Calculated properties

ZnGeAsP (Cc) / hybrid DFT (HSE06) / calculated E_gap 1.61 eV
ZnGa2GeN4 (I-42m) / DFT (r2SCAN) / calculated E_gap 2.04 eV; vs measured: ZnGa2GeN4 (alloy, P63mc): band gap 3.02 eV
InAlO2 (Pna21) / G0W0 with spin-orbit coupling / calculated E_gap 2.82 eV
Al2SiO5 (Pnnm) / hybrid DFT (HSE06) / calculated E_gap 6.83 eV; vs measured: band gap 9.2 eV (andalusite, 300 K, normal-incidence specular reflectance)
ordered Cd0.2Zn0.8O (I-4m2) / TASK / calculated E_gap 1.46 eV
chalcopyrite silver gallium selenide / hybrid DFT (HSE06) / calculated E_gap 1.40 eV; vs measured: band gap 1.83 eV
sodium lutetium fluoride NaLu2F7 (Cmm2) / DFT (r2SCAN) / calculated E_gap 6.40 eV
Pd5SbP (P4/mmm) / DFT (r2SCAN) / calculated E_gap 0.00 eV
lead tin telluride PbSnTe2 (R-3m) / hybrid DFT (HSE06) / calculated E_gap 0.67 eV
BiSbTe3 (R3m) / hybrid DFT (HSE06) / calculated E_gap 0.48 eV
PbSe (lead selenide) (Cmcm) / hybrid DFT (HSE06) / calculated E_gap 1.23 eV; vs measured: PbSe (phase not stated): band gap 0.27 eV (300 K, direct, at L point)
neodymium hafnium nitride NdHf2N3 (P-3m1) / DFT (r2SCAN) (remark: 4f levels left out) / calculated E_gap 0.00 eV
M-type lutetium tantalate (C2/c) / DFT (r2SCAN) / calculated E_gap 4.62 eV
lead zirconium oxide PbZrO4 (I4_1/a) / hybrid DFT (HSE06) / calculated E_gap 3.00 eV
tetradymite Bi2Te2S / hybrid DFT (HSE06) / calculated E_gap 0.84 eV; vs measured: band gap 0.22 eV (polycrystal, from the Seebeck coefficient against temperature)
calcium nickel oxide Ca2Ni3O8 (C2/m) / hybrid DFT (HSE06) / calculated E_gap 2.47 eV
LiMgBN2 (I-4m2) / hybrid DFT (HSE06) / calculated E_gap 3.82 eV
MgHg2Se2S (Cmc2_1) / hybrid DFT (HSE06) / calculated E_gap 1.25 eV
ordered ZnTe0.5S0.5 (P-4m2) / hybrid DFT (HSE06) / calculated E_gap 1.88 eV; vs measured: ZnTe0.5S0.5 (alloy): band gap 2.36 eV
K3B5O8(OH)2 (C2) / r2SCANh / calculated E_gap 5.71 eV
zinc indium aluminum oxide ZnInAlO4 (Cmcm) / hybrid DFT (HSE06) / calculated E_gap 3.34 eV
barium tin sulfide BaSn2S3 (P2_1/m) / hybrid DFT (HSE06) / calculated E_gap 1.85 eV
NdHBr2 (P6_3/mmc) / an optimally tuned hybrid (remark: 4f levels left out) / calculated E_gap 5.45 eV
KCaBiCl6 (P-31c) / hybrid DFT (HSE06) / calculated E_gap 5.19 eV
iron aluminum carbide Fe6Al2C (P4/mmm) / DFT (r2SCAN) / calculated E_gap 0.00 eV
dolomite-type SrMg(CO3)2 / hybrid DFT (HSE06) / calculated E_gap 7.06 eV
SrSiTeO6 (P312) / DD-RSH-CAM with spin-orbit coupling / calculated E_gap 7.55 eV
bismuth iron oxide Bi2FeO6 (P-1) / hybrid DFT (HSE06) / calculated E_gap 2.01 eV
Cu2MgGeTe4 (I-42m) / hybrid DFT (HSE06) / calculated E_gap 0.86 eV
magnesium beryllium sulfide MgBeS2 (I-42d) / hybrid DFT (HSE06) / calculated E_gap 4.15 eV
BaZnOS (Cmcm) / hybrid DFT (HSE06) / calculated E_gap 3.41 eV; vs measured: band gap 3.9 eV (powder, diffuse reflectance)
AgIn5Se8 (P-42m) / DD-RSH-CAM with spin-orbit coupling / calculated E_gap 1.52 eV; vs measured: band gap 1.1 eV (polycrystal, UV-vis absorption edge)